{"compound": "ordered K₀.₇₅Na₀.₂₅F", "space_group": "No. 221", "method": "DFT-PBE", "average volume per atom [Å3/atom]": 18.5}
{"compound": "wurtzite carborundum", "system": "-0.5% isotropic strain within the (101̄0) plane", "method": "DFT-PBE", "average volume per atom [Å3/atom]": 10.5, "observed": "unstrained SiC (P63mc): volume 10.34 Å³/atom (diffraction)"}
{"compound": "fcc gold", "method": "r2SCAN+rVV10", "average volume per atom [Å3/atom]": 17.3, "observed": "volume 16.88 Å³/atom (293 K, diffraction)"}
{"compound": "strontium magnesium antimonide SrMg₂Sb₂", "space_group": "No. 164", "method": "PET-OMAD-S (machine-learned potential)", "average volume per atom [Å3/atom]": 29.5, "observed": "volume 29.96 Å³/atom (diffraction)"}
{"compound": "zinc-blende BP", "space_group": "F-43m", "system": "+1.5% biaxial strain in the (110) plane", "method": "PET-OMAD-S (machine-learned potential)", "average volume per atom [Å3/atom]": 11.8, "observed": "unstrained BP (F-43m): volume 11.68 Å³/atom (diffraction)"}
{"compound": "fcc metallic silver", "method": "DFT-PBEsol", "average volume per atom [Å3/atom]": 16.7, "observed": "volume 16.87 Å³/atom (diffraction)"}
{"compound": "delafossite copper aluminum dioxide", "space_group": "No. 166", "system": "-1% isotropic strain within the (0001) plane", "method": "DFT (LDA)", "average volume per atom [Å3/atom]": 9.4, "observed": "unstrained CuAlO2 (R-3m): volume 10.04 Å³/atom (diffraction)"}
{"compound": "AlBP₂", "space_group": "No. 115", "system": "uniaxial [100] strain of -2%", "method": "DFT-PBEsol", "average volume per atom [Å3/atom]": 15.5}
{"compound": "zinc-blende CdTe", "space_group": "F-43m", "system": "at 1.5 GPa", "method": "Stillinger-Weber (force field)", "average volume per atom [Å3/atom]": 32.8, "observed": "CdTe (F-43m) at ambient pressure: volume 34.01 Å³/atom (diffraction)"}
{"compound": "strontium boride", "space_group": "No. 221", "method": "PET-OMAD-S (machine-learned potential)", "average volume per atom [Å3/atom]": 10.4}
{"compound": "Ti2AlN", "space_group": "P63/mmc", "system": "+1% biaxial strain in the (0001) plane", "method": "DFT-r2SCAN", "average volume per atom [Å3/atom]": 13.2}
{"compound": "ordered Rb₀.₂₅K₀.₇₅I", "space_group": "No. 221", "method": "DFT-PBEsol", "average volume per atom [Å3/atom]": 44.7}